Calculations on NaOH in R3m (+2.25% shear strain between [0001] and [11-20]) with mBJ yield a m_e* of 0.61 m0.
Calculations on AlAsGa3P3 in P3m1 with DFT-PBEsol yield a volume of 20.8 Å^3/atom.
Calculations on a two-dimensional (2D) nanosheet of Sb3ScSe2Te4 with DFT-PBEsol (remark: doubtful) yield a valence band maximum below the vacuum level of 4.90 eV.
With rev-vdW-DF2, we obtain for MoO4Ta in Pm a volume of 12.0 Å^3/atom.
Calculations on cotunnite-type PbBr2 in Pnma with WC yield a volume of 29.9 Å^3/atom. As measured, it has a volume of 30.34 Å³/atom (diffraction).
Calculations on Fe2MnNi3 in P2/m (biaxial ε_∥ = +3%, (001) plane) with DFT-PBE yield a d_max from Fe to its first coordination shell of 2.668 Å and a strain perpendicular to the (001) plane of -1.796 %.
With DFT (LDA), we obtain for CrMo2N4Ta in P3m1 (remark: doubtful) a volume of 9.5 Å^3/atom.
With DFT-PBEsol, we obtain for Pb4SnS5 in I4/mmm (at 8 GPa) a calculated energy gap of 0.00 eV. In the lab, Pb0.8Sn0.2S (alloy, Pnma) at ambient pressure shows a band gap of 1.22 eV (295 K, diffuse reflectance).
Calculations on Au2Be in I4/mmm with CHGNet 0.3.0 (machine-learned potential) (remark: doubtful: it relaxed to a cell whose proportions differ from the given one's by over 8%) yield a volume of 15.2 Å^3/atom.
With DFT-PBEsol, we obtain for CHfTiW in R3m a mean density of states in a window of roughly ±0.2 eV centred on E_F of 1.212 states/eV per atom, a Fermi velocity averaged over the Fermi surface of 2.026 10⁵ m/s, a spin polarization ratio near the Fermi energy of -7.13 % and a highest spin magnetic moment among all atomic sites of 0.238 μB.
With DFT (LDA), we obtain for L10 CoNi a net spin moment of 1.12 μB per atom. Measurements on Co0.5Ni0.5 (alloy, fcc, Fm-3m) find a saturation moment per atom of 1.173 μB (298 K).
Calculations on ReSSe in P63mc with PBE+D3(BJ) yield an enthalpy of formation of -0.27 eV atom⁻¹.
With HSE06@PBE, we obtain for BaBiBrO2 in I4mm (+2% [110] uniaxial strain, lateral dimensions fixed) a calculated energy gap of 2.85 eV.
Calculations on WSeTe in P63mc (-0.75% biaxial strain in the (0001) plane) with rev-vdW-DF2 yield a calculated lowest direct band-gap energy E_dir of 1.383 eV.
Calculations on AlBIn2N4 in I-4 (biaxial ε_∥ = -1%, (001) plane) with DFT-r2SCAN yield a calculated lowest direct band-gap energy E_dir of 1.958 eV.
With optB86b-vdW, we obtain for Hf4S2Se8Zr in P3m1 (remark: doubtful: it includes the strain energy of another functional's geometry) an enthalpy of formation of -1.43 eV atom⁻¹.
With vdW-DF-cx, we obtain for CoRh in R-3m a mean density of states in a window of roughly ±0.4 eV centred on E_F of 1.443 states/eV per atom and a highest spin magnetic moment among all atomic sites of 1.573 μB.
With DFT (LDA), we obtain for ordered W0.5Mo0.5O2 in P-6m2 (uniaxial strain ε = +0.5% along [1-100]) a calculated lowest direct band-gap energy E_dir of 1.221 eV.
With HSE06@PBE, we obtain for Li7O6Ta in R3 (+1.5% [1-100] uniaxial strain, lateral dimensions fixed) a calculated lowest direct band-gap energy E_dir of 6.578 eV.
With DFT (LDA), we obtain for CoGe3Ni3Si in Pm a mean density of states in a window of roughly ±0.2 eV centred on E_F of 0.297 states/eV per atom.
Calculations on Al3BiO6 in R3 with SevenNet-0 (machine-learned potential) (remark: without LO-TO splitting) yield a top zone-centre optical mode of 730 cm^-1.
Calculations on Ga4N3P in P3m1 (-4.5% equibiaxial strain in (10-10), other strain components zero) with DFT-PBE yield an avg. NN distance r_NN of 1.958 Å, a d_min(P–first shell) of 2.172 Å and a d_max from P to its first coordination shell of 2.273 Å.
With DFT-PBE, we obtain for CuMnSb in I-4m2 (+2% equibiaxial strain in (100), other strain components zero) an avg. NN distance r_NN of 2.664 Å, a d_min(Cu–first shell) of 2.663 Å and a d_max from Cu to its first coordination shell of 2.681 Å.
Calculations on GaMgO4Sc in R3m (biaxial ε_∥ = +0.8%, (0001) plane) with DFT-PBEsol yield a strain perpendicular to the (0001) plane of -0.780 %.